DFT results

Calculations on K₂NaN₉ (C2/m) with DFT (PBEsol) yield a bulk modulus B_0 of 20 GPa.
Calculations on WMoSiGe₃ (Amm2) with PET-OMAD-S (machine-learned potential) yield a bulk modulus B_0 of 186 GPa.
With PET-MAD-S 1.6 (machine-learned potential), we obtain for Ir₇Zn (Fm3̄m) a bulk modulus B_0 of 271 GPa.
Calculations on Y₂Si₃N₆ (C2/m) with DFT (PBEsol) yield a bulk modulus B_0 of 145 GPa.
With MACE-MPA-0 (machine-learned potential), we obtain for CdEr₃N (Pm3̄m) a bulk modulus B_0 of 89 GPa.
With DFT (PBEsol), we obtain for BaCa₂PAs (P4mm) a bulk modulus B_0 of 30 GPa.
With DFT (PBEsol), we obtain for Co₄HfZrSi₄ (Cmmm) a bulk modulus B_0 of 203 GPa.
Calculations on InHgBi₂As₂ (Pm) with DFT (PBEsol) yield a bulk modulus B_0 of 47 GPa.
With PET-MAD-S 1.6 (machine-learned potential), we obtain for FrCsRb2Pt2H4 (Amm2) a bulk modulus B_0 of 16 GPa.
With PET-OMat-S (machine-learned potential), we obtain for NbCoNiSi₂ (I4̄m2) a bulk modulus B_0 of 193 GPa.
With PET-MAD-S 1.6 (machine-learned potential), we obtain for K₂HgSiSe₄ (I4̄2m) a bulk modulus B_0 of 23 GPa.
Calculations on CdSn₂As₂ (R3̄m) with SevenNet-0 (machine-learned potential) yield a bulk modulus B_0 of 41 GPa.
Calculations on Cu3Sn (Pm-3m) with PET-OMAD-S (machine-learned potential) yield a bulk modulus B_0 of 113 GPa. Measurements on Cu3Sn (Pmmn) find a bulk modulus of 113.8 GPa (ultrasonic pulse-echo).
Calculations on Mg₃Sc₄Zr (P4/mmm) with PET-OMat-S (machine-learned potential) yield a bulk modulus B_0 of 51 GPa.
With DFT (PBEsol), we obtain for WNb₂CN₂ (Amm2) a bulk modulus B_0 of 356 GPa.
Calculations on Ni₂Ir (P6̄m2) with r2SCAN meta-GGA (remark: doubtful) yield a bulk modulus B_0 of 257 GPa.
Calculations on KNa₂VO₄ (I4̄2m) with vdW-DF3-opt2 yield a bulk modulus B_0 of 45 GPa.
Calculations on LaTaNbIr₂ (I4̄m2) with DFT (PBEsol) yield a bulk modulus B_0 of 165 GPa.
With rVV10, we obtain for Ta₂AgCl₁₂ (P1̄) a bulk modulus B_0 of 19 GPa.
Calculations on Pd₂Ag₂Al (I4/mmm) with DFT (PBEsol) yield a bulk modulus B_0 of 148 GPa.
Calculations on Be₂Si₂P₃Sb (C2) with DFT (PBEsol) yield a bulk modulus B_0 of 87 GPa.
With HSE06 hybrid DFT, we obtain for Ti₄O (Pm3̄m) a bulk modulus B_0 of 171 GPa.
With DFT (PBEsol), we obtain for PbGe₅ (Imm2) a bulk modulus B_0 of 56 GPa.
Calculations on Ni₃In₂Sn (R32) with SevenNet-l3i5 (machine-learned potential) yield a bulk modulus B_0 of 106 GPa.
Calculations on CaRuZn₂ (P4/mmm) with DFT (PBEsol) yield a bulk modulus B_0 of 90 GPa.
With PET-OMAD-S (machine-learned potential), we obtain for CaWO4 (I41/amd) a bulk modulus B_0 of 77 GPa. Experiment gives CaWO4 (scheelite, I41/a) a bulk modulus of 76.5 GPa (single crystal, 298 K, adiabatic).
With r2SCAN meta-GGA, we obtain for Ba₃InO (Pm3̄m) a bulk modulus B_0 of 35 GPa.
With DFT (PBEsol), we obtain for AgTlSnF6 (P312) a bulk modulus B_0 of 24 GPa.
With PET-OMAD-S (machine-learned potential), we obtain for CaAl₂S₄ (Cccm) a bulk modulus B_0 of 40 GPa.
With PET-MAD-S 1.6+D3(BJ) (machine-learned potential), we obtain for KNaYScTe₄ (P2/m) a bulk modulus B_0 of 33 GPa.
Calculations on CuCNTe (P6₃mc) with PET-OMat-S (machine-learned potential) yield a bulk modulus B_0 of 35 GPa.
Calculations on SrBaCu2As2 (P-3m1) with r2SCAN meta-GGA yield a bulk modulus B_0 of 61 GPa.